DFT results

r2SCAN+U gives FeTi4(PO4)6 in R-3 a ΔEf of -2.76 eV/atom.
DFT-r2SCAN gives KAlSi in P4/nmm a total magnetic moment per atom of 0.00 μ_B/atom.
DFT-r2SCAN predicts that MnAgAu in Pnma has a ΔEf of -0.17 eV/atom.
DFT-HSE06 gives Rb2PbZnF6 in Fm-3m a calculated minimum vertical gap between the valence and conduction bands of 6.27 eV, a ρ_calc of 5.20 g/cm³ and an energy relative to the most stable decomposition products of 19 meV atom⁻¹.
the learned potential PET-MAD, at its own relaxed structure and not DFT's predicts that LaCu2Cd in R-3m has a mean atomic volume of the MLFF-optimized structure of 20.60 A^3/atom, an E_f (MLIP energies, MLIP-relaxed geometries) of -0.186 eV/atom and a MLIP energy above competing phases (MLIP-relaxed structures) of 70 meV atom⁻¹.
DFT-r2SCAN gives NdMnSb2 in P4/nmm a ΔEf of -0.81 eV/atom.
DFT-r2SCAN gives CaFe(CN)2 in R-3m a ΔEf of -0.15 eV/atom.
DFT-r2SCAN gives D03 Cu3Al a ρ_calc of 7.48 g/cm³, an energy relative to the most stable decomposition products of 17 meV atom⁻¹, an E_coh per atom of 4.00 eV/atom and a N(EF) of 0.26 per eV per atom.
r2SCAN+U gives CoMnSiO4 in Cc a volume per atom of 11.9 A^3/atom.
HSEsol predicts that K2AgPdCl6 in P4/mnc has a ΔEf of -1.20 eV/atom.
DFT-r2SCAN predicts that NiAuSn2 in P-3m1 has a total magnetic moment per atom of 0.00 μ_B/atom.
DFT-r2SCAN gives spinel Sn2GeN4 a volume per atom of 12.0 A^3/atom.
DFT-HSE06 gives FeO in I-4m2 a calculated minimum vertical gap between the valence and conduction bands of 1.32 eV.
DFT-PBE predicts that Rh in Fm-3m has a ΔEf of 0.00 eV/atom.
r2SCAN+U predicts that Cs2MnMoF6 in P2/c has a ρ_calc of 4.36 g/cm³ and an energy relative to the most stable decomposition products of 172 meV atom⁻¹.
r2SCAN+U gives NaMn4O8 in P41 (remark: the magnetic order is undecided) a total magnetic moment per atom of 1.00 μ_B/atom.
r2SCAN+rVV10 gives Ba4P2S in I-42d a volume per atom of 32.4 A^3/atom.
DFT-HSE06 predicts that RbYS2 in R-3m has a calculated band gap of 3.30 eV. Measurements on RbYS2 (R-3m) find a band gap of 4.04 eV (doped, band edge in photoluminescence excitation).
r2SCAN+U+rVV10 predicts that LiTi2Cl6 in C2 has a total magnetic moment per atom of 0.00 μ_B/atom.
DFT-HSE06 predicts that LaGa(BO3)2 in R-3c has a calculated minimum vertical gap between the valence and conduction bands of 7.08 eV.
DFT-r2SCAN gives LaCrC2 in P4/nmm a ρ_calc of 6.10 g/cm³, an E_coh per atom of 5.71 eV/atom and a N(EF) of 0.64 per eV per atom.
DFT-HSE06 predicts that PbB2O3F2 in P-3 has a calculated band gap of 6.50 eV.
an optimally tuned hybrid (PBE-based) gives Ba7O2H7Cl3 in R3m a tuned short-range Hartree–Fock exchange fraction of 37.6 % and a Wannier spread Ω of the orbital used for tuning of 2.32 Å².
r2SCAN+U gives Ag2ScCrO4 in R-3m a ρ_calc of 6.06 g/cm³ and an energy relative to the most stable decomposition products of 24 meV atom⁻¹.
DFT-PBE gives Zr2O3S in P4/nmm a ΔEf of -2.91 eV/atom.
DFT-HSE06 predicts that Tl2Pb2Te3 in Fdd2 has a calculated band gap of 0.98 eV.
DFT-PBEsol predicts that MgCoH7 in C2/c has a ρ_calc of 1.97 g/cm³.
DFT-r2SCAN gives CuCN in P6_3mc a calculated minimum vertical gap between the valence and conduction bands of 1.93 eV.
DFT-r2SCAN gives MnAg11O2 in P2/m a ΔEf of -0.41 eV/atom.
r2SCAN+rVV10 gives FeNiPt2 in P4/mmm a volume per atom of 13.4 A^3/atom.
a test of r2SCAN+U+rVV10's magnetic order (no splitting calculated) gives VF3 in Pnma a mean AM spin splitting at the HSE06 level of 0.000 eV.
PBE+U predicts that Pb2FeO3Cl in P2/m has a largest local moment of 3.69 μB, a magnetization of 0.00 T and an energetic preference for ferromagnetism over the lowest-lying alternative ordering of -207 meV per magnetic atom.